When VSe2 (space group P-3m1) is calculated with PBE+D3(BJ) (remark: not the ground state), the elastic tensor component C12 is 12.84 GPa, the elastic tensor component C13 is 16.85 GPa, the elastic tensor component C33 is 46.84 GPa, the elastic tensor component C44 is 24.31 GPa, the largest local magnetic moment (spin contribution) is 0.485 Bohr magnetons and the Voigt-Reuss-Hill Poisson ratio ν_VRH is 0.168. When ordered In₀.₇₅Ga₀.₂₅Se₀.₅S₀.₅ (space group R3m, #160) (-1% biaxial strain parallel to (0001)) is calculated with LDA, the reciprocal of the direction-averaged inverse hole effective mass is 0.205 m0. We ran rSCAN on WC-type molybdenum mononitride (+0.8% biaxial strain parallel to (0001)) and found that its calculated E_gap is 0.00 eV. In the lab, unstrained MoN (phase not stated) shows a band gap of 0 eV (a metal, no gap). We ran PBE on CuMgS2 (space group P-4m2) and found that its mean atomic volume is 20.6 Å³ per atom. We ran PET-MAD-S 1.6 (machine-learned potential) on GaBP₂ (space group P3m1, #156) (uniaxial strain ∥ [0001]: +2%, transverse dimensions constant) (remark: without LO-TO splitting) and found that its top zone-centre optical mode is 685 cm^-1. When CsNiAsO4 (space group Pna21) is calculated with r2SCAN, the largest local magnetic moment (spin contribution) is 1.690 Bohr magnetons. When galena (PbS) (space group Fm-3m) (+0.8% uniaxial strain along [001]) is calculated with rev-vdW-DF2, the reciprocal of the direction-averaged inverse hole effective mass is 0.136 m0. Experimentally, unstrained PbS (Fm-3m) has a hole mass of 0.1 m_e (approximate). We ran HSE06@PBE on ordered Na₀.₅Li₀.₅AlO₂ (space group Pc, #7) (+1% biaxial strain parallel to (100)) and found that its calculated E_gap is 5.63 eV. We ran PBE on PtTe (space group P63/mmc) and found that its DOS within ~0.2 eV of EF is 0.546 states/eV per atom and its average Fermi velocity is 6.627 10⁵ m/s. When ordered Cd₀.₅Hg₀.₅S₀.₈₇₅Se₀.₁₂₅ (space group Pm, #6) is calculated with mBJ, the calculated E_gap is 1.30 eV. We ran r2SCAN+D3(BJ)-ATM on stishovite (silica) (space group P4₂/mnm, #136) and found that its elastic tensor component C33 is 772.9 GPa, its elastic tensor component C44 is 260.4 GPa, its Voigt-Reuss-Hill Poisson ratio ν_VRH is 0.208, its polycrystalline longitudinal elastic wave velocity vl is 12.03 km/s, its transverse elastic wave velocity in the polycrystal is 7.307 km/s and its ΘD (elastic) is 1214 K. When it is measured, the C33 is 762 GPa (single crystal, Brillouin scattering), the C44 is 252 GPa (stishovite (rutile structure), 298 K), the Poisson's ratio is 0.217 (stishovite), the longitudinal speed of sound is 11.7 km/s (stishovite, 298 K, isotropic average from elastic moduli), the transverse speed of sound is 7.16 km/s (stishovite, 300 K) and the Debye temperature is 1217 K (stishovite, 298 K, from elastic constants, from room-temperature elastic moduli). When Cu3CSe (space group Pmmm) (+1.5% uniaxial strain along [100]) is calculated with PBE, the DOS within ~0.2 eV of EF is 0.813 states/eV per atom, the strain energy Es is 0.813 meV per atom and the tension-positive uniaxial stress is 1.053 GPa. We ran SevenNet-l3i5 (machine-learned potential) on LuLaO₂S (space group P3m1, #156) (-0.75% biaxial strain parallel to (0001)) and found that its mean atomic volume is 21.4 Å³ per atom. We ran PBE+D3(BJ) on ordered MoS₀.₇₅Se₁.₂₅ (space group P3m1, #156) and found that its lattice parameter a is 3.226 Å, its length of lattice vector c is 24.97 Å, its density is 6.455 g/cm^3 and its average nearest-neighbor distance ⟨dNN⟩ is 2.474 Å. When Al₂MgSiO₆ (space group P-3m1, #164) (+3% biaxial strain in (0001), no Poisson relaxation) is calculated with PBE+D3(BJ), the average nearest-neighbor distance ⟨dNN⟩ is 1.826 Å, the minimum first-shell coordination distance d_min of Al is 1.700 Å and the longest Al–neighbour distance in the first coordination sphere is 1.826 Å. When NbTaO₅ (space group Pmn2₁, #31) (+0.75% biaxial strain parallel to (010)) is calculated with PBEsol, the lattice parameter a is 3.863 Å, the b lattice parameter is 3.886 Å, the length of lattice vector c is 13.05 Å, the density is 5.999 g/cm^3, the average nearest-neighbor distance ⟨dNN⟩ is 1.896 Å and the minimum first-shell coordination distance d_min of Nb is 1.811 Å. When BiNbCu₂O₆ (space group R-3, #148) is calculated with PBE, the ΔHf is -1.32 eV atom⁻¹. When Li4In2GaBi (space group R-3m) is calculated with WC (remark: doubtful), the DOS within ~0.2 eV of EF is 0.321 states/eV per atom. When MnFe2PdNi8 (space group P4mm) (-0.75% uniaxial strain along [001]) is calculated with PET-OMat-S (machine-learned potential), the strain energy Es is 0.284 meV per atom and the tension-positive uniaxial stress is -1.014 GPa. When Ca3NSb (space group Pm-3m) is calculated with r2SCAN (remark: without LO-TO splitting), the top zone-centre optical mode is 326 cm^-1. When fcc titanium (+3% biaxial strain parallel to (110)) is calculated with LDA, the DOS within ~0.2 eV of EF is 1.833 states/eV per atom and the average Fermi velocity is 3.234 10⁵ m/s. When nickel monoaluminide (space group R-3m, #166) is calculated with EAM (force field), the minimum optical phonon frequency ω_min at the Γ point (imaginary modes negative) is 196.0 cm^-1. We ran GFN1-xTB (tight binding) on ordered In₀.₅Al₀.₅P (space group P-4m2, #115) ([110] axis strained uniaxially by +0.5%) and found that its minimum optical phonon frequency ω_min at the Γ point (imaginary modes negative) is 67.62 cm^-1. When a sheet of indium monotelluride is calculated with PBE+D3(BJ), the CBM depth below vacuum is 3.79 eV. We ran Vashishta (force field) on 4H-silicon carbide ([1-100] axis strained uniaxially by +0.8%) and found that its strain energy Es is 0.688 meV per atom and its tension-positive uniaxial stress is 2.647 GPa. When AlScYN₃ (space group Imm2, #44) (+3.6% biaxial strain parallel to (001)) is calculated with PET-MAD-S 1.6 (machine-learned potential), the mean atomic volume is 12.3 Å³ per atom. When ordered Ba₀.₅Sr₀.₅TiO₃ (space group P4/mmm, #123) (shear strain of +6.75% between the [110] and [001] directions) is calculated with HSEsol, the calculated lowest direct bandgap is 2.922 eV. Measurements on Ba0.5Sr0.5TiO3 (alloy, Pm-3m) find a smallest direct gap of 3.96 eV (film, optical transmittance). When nickeline (NiAs) (space group P63/mmc) (-1% biaxial strain in the (0001) plane) is calculated with PBE, the minimum optical phonon frequency ω_min at the Γ point (imaginary modes negative) is 135.1 cm^-1. When WVN (space group P4/nmm, #129) is calculated with PBEsol, the DOS within ~0.2 eV of EF is 0.440 states/eV per atom, the direction-averaged ωp is 6.375 eV, the free-carrier plasma energy in the ab plane is 7.604 eV, the c-axis Drude plasma frequency is 2.501 eV, the orientation-averaged ρλ product is 8.316 10⁻¹⁶ Ω m² and the ab-plane ρ × λ is 5.877 10⁻¹⁶ Ω m². When CuInBi (space group I4mm) is calculated with LDA, the mean atomic volume is 21.7 Å³ per atom. We ran LDA on a sheet of tin monoselenide (+0.75% in-plane biaxial strain) and found that its ionization potential is 4.73 eV. When Al₂CuTi₂ (space group R3m, #160) is calculated with PBEsol, the calculated E_gap is 0.00 eV.